Simulation summary

hexagonal close-packed Al, uniaxially strained by +0.8% along [0001]
functional: vdW-DF2
atomic volume: 17.6 Å³ per atom
experiment: unstrained Al (Fm-3m): volume = 16.41 Å³/atom (diffraction)

L10 VIr
functional: HSE06 hybrid DFT
remark: without LO-TO splitting
ω_max(Γ): 257 cm-1

Lu2AuCuGe2 (P3m1)
functional: AM05
E_form: -0.72 eV per atom

Al2SiSe (I-42d, no. 122)
functional: DFT (PBEsol)
theoretical minimum vertical band gap: 1.236 eV

Ba3SSe2 (P-3m1, no. 164)
functional: PET-OMAD-S (machine-learned potential)
remark: without LO-TO splitting
ω_max(Γ): 201 cm-1

Cd2HgZnTe4 (R3m, no. 160)
functional: DFT-LDA
harmonic mean of the directional hole effective masses: 0.082 m_e

TiPdSi (F-43m, no. 216)
functional: DFT-LDA
E_form: -0.73 eV per atom

Ti4Ni4In2BiSb (I-4, no. 82), (001) plane strained biaxially by -0.5%
functional: HSEsol
theoretical minimum vertical band gap: 0.575 eV
strain-induced change in total energy: 0.716 meV per atom
average of the two in-plane principal stresses (tension taken as positive): -1.387 GPa

Ca4Bi6O13 (Amm2, no. 38), at a pressure of 10 GPa
functional: TASK
theoretical minimum vertical band gap: 2.762 eV
experiment: Ca4Bi6O13 (Amm2) at ambient pressure: band gap = 2.82 eV (powder, diffuse reflectance)

Hf2MoN (Immm, no. 71)
functional: rVV10
remark: doubtful: it includes the strain energy of another functional's geometry
E_form: -0.63 eV per atom

VNbMoP3 (R3, no. 146), ε_biax = +1.6% in the (0001) plane, all other strains zero
functional: r2SCAN meta-GGA
density of states N(E) averaged over approximately EF ± 0.2 eV: 0.500 states/eV per atom
strain-induced change in total energy: 8.793 meV per atom
average of the two in-plane principal stresses (tension taken as positive): 5.881 GPa

Sc4AsSb2Bi (P2/m, no. 10)
functional: r2SCAN+rVV10+SOC
density of states N(E) averaged over approximately EF ± 0.2 eV: 0.157 states/eV per atom

Ag2In5Al (I4/mmm)
functional: HSE12s
density of states N(E) averaged over approximately EF ± 0.2 eV: 0.418 states/eV per atom

SrPd4In (F-43m, no. 216)
functional: HSE06 hybrid DFT
remark: doubtful: it includes the strain energy of another functional's geometry
E_form: -0.62 eV per atom

MgZrTiO5 (Cmc21)
functional: DFT (PBEsol)
bulk modulus K: 157 GPa

L12 Pt3In (Pm-3m, no. 221)
functional: MS-B86bl
density of states N(E) averaged over approximately EF ± 0.2 eV: 0.724 states/eV per atom
Fermi velocity averaged over the Fermi surface: 3.985 10⁵ m/s